Computed values

- Sc2InN3 [P-3m1], +2% uniaxial strain along [0001], other dimensions held: DFT-r2SCAN average electron effective mass 0.53 m0
- Bi1 Li6 Sb1 [No. 166], +1% biaxial (0001) strain at constant perpendicular cell length: DFT-PBEsol average electron effective mass 0.35 m0
- ordered W₀.₇₅Mo₀.₂₅O₃ [No. 75]: DFT-PBEsol (remark: doubtful) average electron effective mass 0.24 m0
- Ag1 As1 I1 In1 [No. 160], -4.5% biaxial (112̄0) strain at constant perpendicular cell length: DFT (LDA) (remark: doubtful: the gap is so narrow that the bands may be inverted) average electron effective mass 0.03 m0
- CdCl2-type NiCl2 [R-3m], -3% biaxial strain in the (0001) plane: vdW-DF-C09 (remark: doubtful) average electron effective mass 1.35 m0
- H1 Na1 O5 Zr2 [No. 8]: DFT-PBE average electron effective mass 1.30 m0
- HfZrTi2O8 [Cm]: RPBE (remark: doubtful: the cell may not be fully relaxed) average electron effective mass 0.84 m0
- Mg1 O7 Zn6 [No. 160], (0001) in-plane biaxial strain of +3%: DFT-PBEsol average electron effective mass 0.14 m0
- Ga1 In1 O6 Sc2 [No. 187]: DFT-PBEsol average electron effective mass 0.39 m0
- BaAl2HfO6 [P4/mmm]: DFT-r2SCAN average electron effective mass 0.58 m0
- rock-salt AgCl [Fm-3m]: DFT-PBE average electron effective mass 0.27 m0 [measured: electron mass = 0.3988 m_e (cyclotron resonance)]
- O6 Sn1 Sr2 Ti1 [No. 87]: DFT-PBE average electron effective mass 0.58 m0
- spinel CdAl2S4 [Fd-3m]: SCAN average electron effective mass 0.44 m0
- Al8 S3 Se3 Te2 [No. 8]: vdW-DF-cx average electron effective mass 0.46 m0
- B2 Ba1 S4 [No. 9], +2.4% biaxial (100) strain at constant perpendicular cell length: PBEsol+D3 (remark: doubtful: the k-points may have missed a band edge, or a crossing of bands) average electron effective mass 1.26 m0
- Ca2 F6 Zn1 [No. 71]: PBE+D3(BJ) average electron effective mass 0.61 m0
- K2AuF5 [Cmcm]: r2SCAN+D4+SOC (remark: doubtful) average electron effective mass 7.24 m0
- ordered Ge₀.₁Si₀.₉ [No. 119], +0.8% [100] uniaxial strain: DFT-PBEsol average electron effective mass 0.26 m0
- Al1 Cu2 O4 Sc1 [No. 164]: r2SCAN+rVV10 average electron effective mass 0.63 m0
- CaCo2O4 [Pnma], -1% uniaxial strain along [100]: DFT-PBEsol average electron effective mass 1.47 m0
- Ba2 Ca1 O9 Ti3 [No. 38], +1.5% biaxial (001) strain at constant perpendicular cell length: DFT-PBE average electron effective mass 0.91 m0
- Ca1 Ge1 H1 Li1 O4 [No. 4], fixed LiCaHSiO₄ cell: PBE+D3(BJ) average electron effective mass 0.49 m0
- Ga1 O3 Y1 [No. 167]: WC average electron effective mass 0.48 m0
- Cu2 Se1 [No. 224], at 3 gigapascals: PBEsol+D3 average electron effective mass 0.23 m0